formula; symmetry; system; theory; result; experimental value
Sr2Cr3As2O2; I-4m2; -; mBEEF; average volume per atom 17 Å3/atom; -
Sc3Pd2Pt; P4/mmm; -; MACE-MPA-0 (machine-learned potential); frequency of the lowest Γ-point optical mode (negative values denote imaginary frequencies) 62.98 cm-1; -
CuC4N2H4Cl2; C2/m; at 1.5 GPa; r2SCAN+D3(BJ); "lattice parameter along the a axis 11.58 Å; cell parameter along the b axis 6.764 Å; c-axis lattice parameter 3.575 Å; crystallographic density Dx 2.567 g/cm3; average nearest-neighbor distance 1.373 Å; shortest N–neighbor distance in the first coordination shell 1.334 Å"; CuC4N2H4Cl2 (C2/m): a = 11.971, b = 6.849, c = 3.701 Å (single crystal, single-crystal X-ray diffraction, on the paper's own axes)
SrCaSi; P42/mmc, tetragonal; -; LDA; theoretical direct band gap 0.366 eV; -
Ta4CuNi2; Cmmm, orthorhombic; -; HSE06; average volume per atom 15 Å3/atom; -
KNaTeBr4Cl2; C2, monoclinic; -; HSE06; theoretical band gap 3.3 eV; -
thallium hexafluoroantimonate (TlSbF6); C2/m, monoclinic; biaxially strained by -1% in the (001) plane; HSE06; theoretical band gap 5.4 eV; -
MgTiZr2C; P4/mmm, tetragonal; in the MgScZr2C lattice; r²SCAN; "density of electronic states g(E) within roughly 0.2 eV on either side of the Fermi level 0.561 states/eV per atom; orientationally averaged unscreened plasma frequency 3.345 eV; basal-plane Drude plasma energy ħω_p 3.256 eV; Drude plasma frequency for light polarized along c 3.515 eV; product of resistivity and electron mean free path, averaged over directions 17.07 10⁻¹⁶ Ω m²; in-plane ρ0 × λ (⊥ c) 18.61 10⁻¹⁶ Ω m²"; -